Computed values

intermetallic RhCo (P-3m1) by PET-OMat-S (machine-learned potential) => formation energy per atom 0.1 eV atom⁻¹
CsCl-type nickel monoaluminide by r2SCAN => density of electronic states g(E) within roughly 0.2 eV on either side of the Fermi level 0.400 states/eV per atom, average Fermi velocity 7.555 10⁵ m/s
SnSb2O6 (R3), +1.5% uniaxial strain along [11-20], other dimensions held by PBE+D3(BJ) => energy relative to the unstrained structure 0.726 meV atom⁻¹, uniaxial stress (tension positive) 1.069 GPa
Ti2IrPtSi4 (Pm), -0.5% uniaxial strain along [010] by PBE => longest Ti–X distance (X = first-shell neighbor) 2.810 Å, average lateral strain 0.162 %
WMoP2I2 (P-6m2), lattice parameters set to WMoAs2I2 values by LDA => density of electronic states g(E) within roughly 0.2 eV on either side of the Fermi level 0.918 states/eV per atom
CdZnCl4 (C2/m), +3% shear strain between [010] and [001] by HSE06@PBE => computed minimum vertical band gap 5.178 eV
orthorhombic magnesium germanium nitride, -1.5% biaxial strain parallel to (001) by PBEsol+D3 => effective mass of electrons 0.24 m0
calcium zirconium titanium oxide Ca2ZrTiO6 (P4/mmm) by PBEsol => computed band gap E_g 1.6 eV
intermetallic Fe3CoPt4 (C2/m), uniaxial [001] strain of -0.5% by PBE => magnetic moment per atom 1.5 μB per atom
Ca3TiCAs2 (P-6m2) by PBEsol => density of electronic states g(E) within roughly 0.4 eV on either side of the Fermi level 0.629 states/eV per atom, maximum spin magnetic moment on a single atom 0.593 Bohr magnetons
hexagonal trirubidium antimonide (P63/mmc), +1.2% biaxial strain parallel to (0001) by CHGNet 0.3.0 (machine-learned potential) => energy relative to the unstrained structure 1.222 meV atom⁻¹, ⟨σ_∥⟩ (tension positive) 0.312 GPa
AlGaMgO4 (R3m) by vdW-DF-C09 => harmonic average of the effective mass of holes over crystal directions 0.977 m0
CaGa2P2 (P63/mmc), at 3 GPa by HSE06@PBE => computed minimum vertical band gap 1.645 eV
ScSbTe3, isolated sheet by PBEsol => E_vac − E_CBM 4.9 eV
indium gallium aluminum phosphide InGaAl2P4 (R3m) by PBEsol => V/N 22 Å³ per atom
titanium(IV) sulfide (P-3m1), uniaxial [11-20] strain of +1.5% by GFN1-xTB (tight binding) (remark: doubtful: it relaxed to a cell whose proportions differ from the given one's by over 8%) => density of electronic states g(E) within roughly 0.2 eV on either side of the Fermi level 0.376 states/eV per atom, average Fermi velocity 0.990 10⁵ m/s, energy relative to the unstrained structure 1.461 meV atom⁻¹, uniaxial stress (tension positive) 1.361 GPa
Ru3NiGeSi3 (Pm) by SevenNet-l3i5 (machine-learned potential) => Voigt–Reuss–Hill shear modulus 66.01 GPa, aggregate Young's modulus Y (VRH) 177.5 GPa, isotropic Poisson ratio (VRH) 0.345, polycrystalline P-wave velocity 5.965 km s⁻¹, isotropic aggregate V_S 2.903 km s⁻¹, Debye characteristic temperature from elastic data 405.3 K
lithium iron rhodium oxide LiFeRhO4 (Imma) by PBE+U => formation energy per atom -1.6 eV atom⁻¹
AgCuIn4 (I422), -2% biaxial strain in the (110) plane by SevenNet-l3i5 (machine-learned potential) => V/N 22 Å³ per atom
2H-carborundum (P63mc) by PET-MAD-S 1.6+D3(BJ) (machine-learned potential) => V/N 10 Å³ per atom; vs experiment: volume 10.34 Å³/atom (diffraction)
TiSiC2 (P3m1), 38% unlike-species pairs, P3m1 ordering by PBEsol (remark: doubtful: it includes the strain energy of another functional's geometry) => ΔE relative to the P3m1 ordered structure (25% unlike pairs) 18.21 meV atom⁻¹
barium aluminum hafnium oxide BaAl2HfO6 (R32), external pressure of 4 GPa by RPBE => V/N 11 Å³ per atom
niobium vanadium oxide Nb3VO8 (Cmmm) by LDA (remark: not the ground state; doubtful: it includes the strain energy of another functional's geometry) => formation energy per atom -2.9 eV atom⁻¹
intermetallic Mo3Co (Pm-3n), lattice parameters set to Mo3Ir values by LDA => density of electronic states g(E) within roughly 0.2 eV on either side of the Fermi level 1.367 states/eV per atom, near-E_F spin polarization -19.58 %, maximum spin magnetic moment on a single atom 0.832 Bohr magnetons
indium aluminum nitride In2AlN3 (Cmc21), -2.4% biaxial strain parallel to (100) by GLLB-SC => harmonic average of the effective mass of holes over crystal directions 0.535 m0
zinc germanium dinitride (P-6m2), external pressure of 4 GPa by LDA => density of electronic states g(E) within roughly 0.2 eV on either side of the Fermi level 0.301 states/eV per atom
cadmium pyroborate (P-1), +1.5% biaxial strain parallel to (010) by PBE (remark: doubtful) => harmonic average of the effective mass of holes over crystal directions 3.613 m0
EuSrSeTe (R3m), uniaxial [0001] strain of -1.5% by MACE-MPA-0 (machine-learned potential) => energy relative to the unstrained structure 1.162 meV atom⁻¹, uniaxial stress (tension positive) -0.731 GPa
titanium vanadium niobium silicide TiV2NbSi8 (Pmm2), +1% biaxial strain parallel to (001) by r2SCAN => unit cell dimension a 3.498 Å, length of lattice vector b 3.591 Å, lattice parameter c 13.25 Å, volumetric mass density 4.663 g/cm^3, mean NN distance 2.492 Å, shortest Si–neighbor distance in the first coordination shell 2.391 Å
VSeTe (P-6m2), -3.6% biaxial strain parallel to (0001) by rev-vdW-DF2 => density of electronic states g(E) within roughly 0.2 eV on either side of the Fermi level 0.707 states/eV per atom, near-E_F spin polarization -24.92 %, maximum spin magnetic moment on a single atom 0.767 Bohr magnetons, energy relative to the unstrained structure 19.63 meV atom⁻¹, ⟨σ_∥⟩ (tension positive) -4.182 GPa
Ge3Si3N8 (P-6) by LDA (remark: doubtful) => harmonic average of the effective mass of holes over crystal directions 4.411 m0
CuPt-ordered GaAlAs2 by GLLB-SC => effective mass of electrons 0.07 m0